PET-OMAD-S (machine-learned potential) run on tetragonal La₂HfScGa₄ (P4/mmm) finished: volume per atom = 21.3 Å³ per atom
r2SCAN run on cubic In₂O₃, -0.75% equibiaxial strain in (111) finished: volume per atom = 13.1 Å³ per atom [measured: unstrained In2O3 (Ia-3): volume 12.94 Å³/atom (diffraction)]
PBEsol run on tetragonal NpMn₂Ge₂ (I4/mmm) (remark: not the ground state) finished: volume per atom = 15.9 Å³ per atom
r2SCAN run on rhombohedral Ag₃CuBr₈ (R3̄m), P = 4 GPa finished: volume per atom = 23.7 Å³ per atom
r2SCAN+rVV10 run on monoclinic TlNbOBr₄ (C2) finished: volume per atom = 27.1 Å³ per atom
SOGGA run on monoclinic Ba₅Mg (C2/m) finished: volume per atom = 51.2 Å³ per atom
PBEsol run on orthorhombic SrZnGeSe₄ (Ama2) finished: volume per atom = 26.2 Å³ per atom
HSE06 run on In2CS (I-42d), +3% uniaxial strain along [110] finished: volume per atom = 20.8 Å³ per atom
r2SCAN run on Ni6AlS2 (I4mm) finished: volume per atom = 12.2 Å³ per atom
HSE06 run on rhombohedral Al₇Sb₅As₂ (R3m) finished: volume per atom = 27.4 Å³ per atom
PET-OMat-S (machine-learned potential) run on L12 Ag₃In, +3.6% uniaxial deformation along [111] finished: volume per atom = 19.3 Å³ per atom [measured: unstrained Ag3In (Pm-3m): volume 17.79 Å³/atom (diffraction)]
r2SCAN+D3(BJ) run on tetragonal Ag₂Bi₂ZrO₄Se₂ (I4/mmm) finished: volume per atom = 16.4 Å³ per atom
PBEsol run on α-Hg₂MoO₄ (C2/c) finished: volume per atom = 16.1 Å³ per atom
MS-PBEl run on cubic MgHf₃C (Pm3̄m) finished: volume per atom = 18.4 Å³ per atom
PBEsol run on PbHg2ZnTe4 (R3m) finished: volume per atom = 35.3 Å³ per atom
PBEsol run on tetragonal AuGaS₂ (I4̄2d) (remark: doubtful: two programs disagree under PBEsol) finished: volume per atom = 21.1 Å³ per atom
HSE06 run on orthorhombic Ti₅Sn (Cmmm) finished: volume per atom = 17.7 Å³ per atom
SevenNet-l3i5 (machine-learned potential) run on CaRhP (P42/mmc) finished: volume per atom = 23.6 Å³ per atom
HSE12+SOC run on monoclinic Zr₃Ta₅N₆ (C2/m) finished: volume per atom = 12.3 Å³ per atom
PBEsol run on BaLaTi2O6 (P4/mmm), at 20 GPa finished: volume per atom = 11.3 Å³ per atom
SevenNet-0 (machine-learned potential) run on trigonal CrVHfN₃ (P3m1) finished: volume per atom = 9.7 Å³ per atom
r2SCAN run on tetragonal CsNa₂AsSe₄ (I4̄2m) finished: volume per atom = 32.3 Å³ per atom
HSE06+D3 run on monoclinic C₈H₆S₂ (P2₁/c), -0.75% uniaxial deformation along [001] finished: volume per atom = 11.9 Å³ per atom [measured: unstrained C8H6S2 (P21/c): volume 11.00 Å³/atom (100 K, diffraction)]
PBEsol run on trigonal Cr₆Al₂O (P3̄m1) finished: volume per atom = 11.3 Å³ per atom